Ca2AgWO6 (P1) was studied in r²SCAN, where its Ag-projected spin moment magnitude from a calculation with spin-orbit coupling equals 0.40 μ_B.
Within r2SCAN+U shifted to the HSE06 gap, CsCoCl₃·2H₂O (Pcca) is found to have a static refractive index n(0) of 1.66, a high-frequency dielectric constant of 2.74, a n(589 nm) of 1.68, a long-wavelength birefringence of 0.063, a double refraction for 589 nm light of 0.067 and a reciprocal dispersive power of 48.
Ba₂Li₃S₆U (C2/m) was studied in r2SCAN+rVV10 shifted to the HSE06 gap, where its static refractive index n(0) equals 2.18, its high-frequency dielectric constant equals 4.77, its n(589 nm) equals 2.29, its long-wavelength birefringence equals 0.037, its double refraction for 589 nm light equals 0.036 and its reciprocal dispersive power equals 14.
CrIr₂Rh₅ (I4/mmm) was studied in r²SCAN, where its logarithmic derivative of the magnetic moment with respect to volume equals 2.18 and its K equals 273 GPa.
Within r²SCAN, MoPdTa₂ (P4/mmm) is found to have an elastic stiffness C11 of 346 GPa, an elastic stiffness C12 of 182 GPa, an elastic stiffness C13 of 168 GPa, an elastic stiffness C33 of 312 GPa, an elastic stiffness C44 of 74.6 GPa and an elastic stiffness C66 of 64.5 GPa.
Within r²SCAN, Au₄In (P2₁/c) is found to have an electronic density of states at the Fermi level N(E_F) of 0.27 per eV per atom.
Within r2SCAN+rVV10 shifted to the HSE06 gap, ordered Mg₀.₂₅Cd₀.₇₅Te (Amm2) is found to have a computed E_onset − E_g of 0.04 eV, an E_onset (direct absorption, α = 10/μm) of 3.02 eV, a direct optical absorption coefficient α at λ = 589 nm of 2.7 per μm and a limiting efficiency of a 0.5-micrometre-thick solar cell based on the direct absorption spectrum of 22.9 %.
Within r2SCAN+rVV10 shifted to the HSE06 gap, Ba₃P₄ (Fdd2) is found to have a static refractive index n(0) of 2.95, a high-frequency dielectric constant of 8.69, a n(589 nm) of 3.35, a long-wavelength birefringence of 0.381, a double refraction for 589 nm light of 0.937 and an E_onset (direct absorption, α = 1/μm) of 1.45 eV.
Nb₂Ta₅W₅ (C2/m) was studied in r²SCAN, where its ΔH_f equals -0.06 eV atom⁻¹.
Within r²SCAN, CoNiZr₆ (I4/mmm) is found to have a C_abs/V of a small sphere in water (400–700 nm) of 15 μm²/μm³ and a C_abs/V of a small sphere in water (700–1350 nm) of 4.0 μm²/μm³.
In₄IrNiSr₂ (Amm2) was studied in r²SCAN, where its computed band gap with SOC equals 0.00 eV.
SrGeN2 (C2/c) was studied in r²SCAN, where its distance to the convex hull equals 0.0 meV per atom, its cohesion energy equals 4.55 eV atom⁻¹ and its density equals 5.53 g/cm3.
Ge₃Rh₆SiSr (P-6m2) was studied in r²SCAN, where its number of electrons in occupied 4d states per Rh atom equals 8.4, its occupied Rh 4d band center relative to the Fermi level equals -2.61 eV, its number of electrons in occupied 4s states per Ge atom equals 1.4, its occupied Ge 4s band center relative to the Fermi level equals -9.14 eV, its number of electrons in occupied 4p states per Ge atom equals 2.7 and its occupied Ge 4p band center relative to the Fermi level equals -3.74 eV.
As measured, C22H10Br2F4 (P-1) has a volume of 11.58 Å³/atom (150 K, diffraction). C₂₂H₁₀Br₂F₄ (P-1) was studied in r2SCAN+rVV10, where its cell volume per atom equals 11.1 Å³ per atom.
Zr4TiZn (P4/mmm) was studied in r²SCAN, where its magnetic moment per atom equals 0.00 μB per atom.
Within r²SCAN, MgNbZr₂ (C2/m) is found to have a cell volume per atom of 21.7 Å³ per atom.
Ni₅SbSn (P4/mmm) was studied in r²SCAN, where its L* (CIELAB colour) equals 81, its redness (a*) equals 3, its CIE b* equals 10 and its CIELAB chroma equals 11.
Within r2SCAN+SOC, K₃La₃S₈Zr (R-3m) is found to have a spin-orbit-induced spin splitting in the valence band of 0.00 meV, a valence-band spin-splitting constant of 0.00 eV Å, a spin-splitting energy ΔE (CB) of 0.00 meV and a spin-splitting coefficient α_CB of 0.00 eV Å.
Within HSE, alpha-CrPO4-type Co₂FeO₁₂P₃Sr is found to have a computed band gap E_g of 2.66 eV.
Within r²SCAN, CCoIn₂La₆ (R-3) is found to have a real permittivity ε′ at 633 nm of 4.3 and an imaginary part of the dielectric constant at a wavelength of 633 nm of 19.
Within r2SCAN+U shifted to the HSE06 gap, O₅PVZn (C2/c) is found to have an E_onset (direct absorption, α = 1/μm) of 4.46 eV, a computed E_onset − E_g of 1.76 eV, an E_onset (direct absorption, α = 10/μm) of 4.83 eV, a direct optical absorption coefficient α at λ = 589 nm of 0.00 per μm and a limiting efficiency of a 0.5-micrometre-thick solar cell based on the direct absorption spectrum of 1.4 %.
Within r²SCAN, Al₂CaPdPt (P4/nmm) is found to have a C_abs/V of a small sphere in water (400–700 nm) of 30 μm²/μm³ and a C_abs/V of a small sphere in water (700–1350 nm) of 4.0 μm²/μm³.
As₃Ba₃Ga (Pnma) was studied in r2SCAN+rVV10 shifted to the HSE06 gap, where its computed E_onset − E_g equals 0.24 eV, its E_onset (direct absorption, α = 10/μm) equals 2.14 eV, its direct optical absorption coefficient α at λ = 589 nm equals 8.8 per μm and its limiting efficiency of a 0.5-micrometre-thick solar cell based on the direct absorption spectrum equals 23.7 %.
B₄BaPt₆ (P-3m1) was studied in r²SCAN, where its mean net atomic charge of Ba from Bader analysis equals 1.45 e, its mean net atomic charge of Pt from Bader analysis equals -0.40 e and its mean net atomic charge of B from Bader analysis equals 0.23 e.